Within r2SCAN meta-GGA, W2Re3B2 (space group C2/c) is found to have a bulk elastic modulus of 365 GPa.
Within r2SCAN, of the electrons alone, at long wavelengths, NaBeP (space group P4/nmm, No. 129) is found to have a real part of the refractive index of 2.580 and a n_max − n_min of 0.289.
Within HSE06 hybrid DFT, Li2CuO2 (space group Immm) is found to have a heat of formation of -1.5 eV/atom. As measured, Li2CuO2 (Immm) has a formation enthalpy of -780.6 kJ/mol (powder, 298 K, HCl solution calorimetry at room temperature).
Within r2SCAN+rVV10, RbCo2TeO6 (space group C2, No. 5) is found to have a largest atom-resolved magnetic moment of 2.55 Bohr magnetons, a saturation magnetisation μ_0M_s of 0.00 T and a magnetic energy difference ΔE = E_other − EFM (lowest-energy other order) of -1 meV per magnetic atom.
Na6Mn5Te8 (space group C2, No. 5) was studied in r2SCAN meta-GGA, where its heat of formation equals -0.9 eV/atom.
TaW6Ge (space group P4/mmm, No. 123) (no spin) was studied in r2SCAN meta-GGA, where its heat of formation equals 0.1 eV/atom.
CuCrF6 (space group P2_1/m, No. 11) was studied in r2SCAN+U, where its stabilization energy of the best altermagnetic state over the best non-altermagnetic state equals 27.1 meV per magnetic atom, its average altermagnetic spin splitting equals 0.002 eV and its largest altermagnetic band splitting equals 0.01 eV.
Within r2SCAN+rVV10, Fe2O3·5H2O (space group C2, No. 5) is found to have a density of 2.44 g/cm³, a formation energy with respect to competing phases of 97 meV atom⁻¹ and a cohesive energy (E_coh) of 3.94 eV/atom.